Computed values

HSE06 gives tetragonal Mg-Cu-In compound Mg3Cu2In [P4/mmm] (ε_biax = -0.75% in the (001) plane) a computed VBM–CBM gap of 0.00 eV.

LDA gives rhombohedral Se [R-3] (at 4 GPa) (remark: without LO-TO splitting) a highest-frequency Γ mode without LO–TO splitting of 188 cm^-1. As measured, Se (trigonal, P3121) at ambient pressure has a highest zone-centre phonon of 233 cm⁻¹ (vibrational spectroscopy).